DFT results

PET-OMAD-S (machine-learned potential) predicts that the yttrium silicide Y5Si3 [P63/mcm, hexagonal] (uniaxial strain ε = -1.5% along [0001]) has an atomic volume of 24 A^3/atom. Stillinger-Weber (force field) predicts that a sheet of MoWTe4 (+0.75% biaxial strain in its plane) (remark: without LO-TO splitting) has a maximum zone-center phonon frequency (no LO-TO splitting) of 315 1/cm. DFT-LDA gives GeTi2O6 [C222, orthorhombic] a calculated energy band gap of 3.7 eV. GGA-PBEsol predicts that ordered Ba0.5Sr0.5Zr0.5Ti0.5O3 [Pmmm, orthorhombic] has an enthalpy of formation of -3.3 eV/atom. HSE gives Au2ZnSiH8 [P3m1, trigonal] a calculated energy band gap of 0.0 eV. SevenNet-l3i5+D3(BJ) (machine-learned potential) predicts that layered perovskite K2MnF4 (-0.5% biaxial strain parallel to (001)) has an energy difference ΔE with respect to the unstrained lattice of 0.214 meV per atom and a mean biaxial stress (tension positive) of -0.421 GPa. revPBE+D3(BJ) predicts that the cesium lithium indium chloride Cs2LiInCl6 [P4/mmm, tetragonal] has a conduction-band effective mass of 0.63 m_0. rSCAN predicts that hexagonal YAlO3 [P63/mmc] (remark: doubtful: it includes the strain energy of another functional's geometry) has an energy difference ΔE with respect to the Pm-3m phase of -5.80 meV per atom. DFT-LDA predicts that Zr3Si3N8 [R3, rhombohedral] (-1.5% biaxial strain parallel to (0001)) has a conduction-band effective mass of 1.14 m_0. GGA-PBE gives the hafnium molybdenum nitride HfMoN2 [Imm2, orthorhombic] (uniaxial strain ε = -1.5% along [100]) a near-Fermi-level density of states (DOS, window half-width ≈ 0.2 eV) of 0.363 states/eV per atom, an energy difference ΔE with respect to the unstrained lattice of 3.305 meV per atom and a tension-positive uniaxial stress of -6.075 GPa. GGA-PBE predicts that a two-dimensional structure of BiSbGa2Te6 (biaxially strained in plane by +1.5%) has an energy difference ΔE with respect to the unstrained lattice of 2.520 meV per atom and an average in-plane stress σ2D (+ tensile, − compressive) of 0.913 N/m. PBE+D3(BJ) gives ordered Mg0.25Zn0.75S0.5Se0.5 [P3m1, trigonal] (under 8 GPa pressure) a hole effective mass mh* harmonically averaged over directions of 0.367 m_0. SevenNet-0 (machine-learned potential) gives GeSi2N4 [R3m, rhombohedral] an atomic volume of 9 A^3/atom. r²SCAN gives the magnesium copper oxide MgCuO2 [P21/m, monoclinic] a shortest bond length from Cu to its first coordination sphere of 1.954 Å and a maximum first-shell Cu–neighbour separation r_max of 2.007 Å. AM05 predicts that the calcium manganese phosphide CaMn2P2 [P-3m1, trigonal] (FM) has a near-Fermi-level density of states (DOS, window half-width ≈ 0.4 eV) of 0.742 states/eV per atom, a spin polarization near EF of -2.67 % and a maximum atom-resolved spin moment of 1.594 Bohr magnetons. rev-vdW-DF2 gives Sc2Ge2Te5 [P-3m1, trigonal] (+0.5% biaxial strain parallel to (11-20)) (remark: doubtful) a conduction-band effective mass of 0.49 m_0. MACE-MPA-0+D3(BJ) (machine-learned potential) gives Mg2TiGeO6 [R3, rhombohedral] a Hill shear modulus of 88.22 GPa, a Young's modulus (Voigt–Reuss–Hill average) of 224.8 GPa, a C11 of 322.2 GPa, a C12 of 132.4 GPa, a C13 of 81.79 GPa and a C33 of 270.3 GPa. GGA-PBE predicts that intermetallic Au3Bi [Pmmn, orthorhombic] has a near-Fermi-level density of states (DOS, window half-width ≈ 0.2 eV) of 0.407 states/eV per atom. GFN1-xTB (tight binding) predicts that ordered Sn0.4Ge0.6 [Cm, monoclinic] (+0.75% biaxial strain parallel to (001)) has an atomic volume of 28 A^3/atom. GGA-PBEsol gives ordered PtNiSi0.5Ge1.5 [Pm, monoclinic] (uniaxial strain ε = +0.5% along [001]) a maximum first-shell Pt–neighbour separation r_max of 2.916 Å and an avg. transverse strain εT of -0.177 %. AM05 predicts that intermetallic Ag3Pt [Pm-3m, cubic] has a bulk modulus B0 of 140 GPa. GGA-PBEsol gives ordered Na0.5Li0.5AsSe2 [Cm, monoclinic] (uniaxial strain ε = -1% along [010]) an energy difference ΔE with respect to the unstrained lattice of 0.762 meV per atom and a tension-positive uniaxial stress of -1.019 GPa. WC gives TiAl2 [Cmmm] (+2.4% uniaxial strain along [100]) a near-Fermi-level density of states (DOS, window half-width ≈ 0.2 eV) of 0.475 states/eV per atom. r²SCAN gives the lutetium aluminum niobium oxide Lu4AlNbO10 [Cc, monoclinic] (-2.4% biaxial strain parallel to (100)) a calculated direct band gap of 3.833 eV. LAK gives a two-dimensional structure of GeBiSbTe4 (remark: doubtful) an ionization energy of 5.1 eV. PBEsol+D3(BJ) predicts that Ca2SrP2O8 [R-3m] (+2.4% uniaxial strain along [0001]) has a calculated direct band gap of 5.335 eV. PET-OMat-S+D3(BJ) (machine-learned potential) predicts that ordered Sc0.75In0.125Al0.125N [Pmmm, orthorhombic] (uniaxial strain ε = +1.5% along [100]) has an atomic volume of 11 A^3/atom. GGA-PBE predicts that the zirconium molybdenum silicide ZrMoSi2 [Pmmm, orthorhombic] has an atomic volume of 16 A^3/atom. PET-MAD-S 1.6 (machine-learned potential) predicts that the hafnium niobium germanide HfNbGe4 [F222, orthorhombic] (+3% biaxial strain parallel to (001)) has an atomic volume of 18 A^3/atom. GGA-PBEsol gives Bi2O2S [I4/mmm, tetragonal] a ρ_calc of 9.214 g/cm3, a mean nearest-neighbour distance of 2.479 Å, a lattice parameter a of 3.819 Å, a unit cell dimension c of 11.91 Å and an average nearest-neighbor distance at the 20-coordinate S site of 3.454 Å. PET-OMat-S (machine-learned potential) gives the tantalum oxide Ta2O5 [Pmmn, orthorhombic] (+1% biaxial strain parallel to (100)) an atomic volume of 14 A^3/atom. Experiment gives unstrained Ta2O5 (Pmmm) a volume of 12.73 Å³/atom (diffraction). rSCAN predicts that MgCd2ZnS4 [P3m1] (remark: doubtful: it includes the strain energy of another functional's geometry) has an enthalpy of formation of -1.1 eV/atom.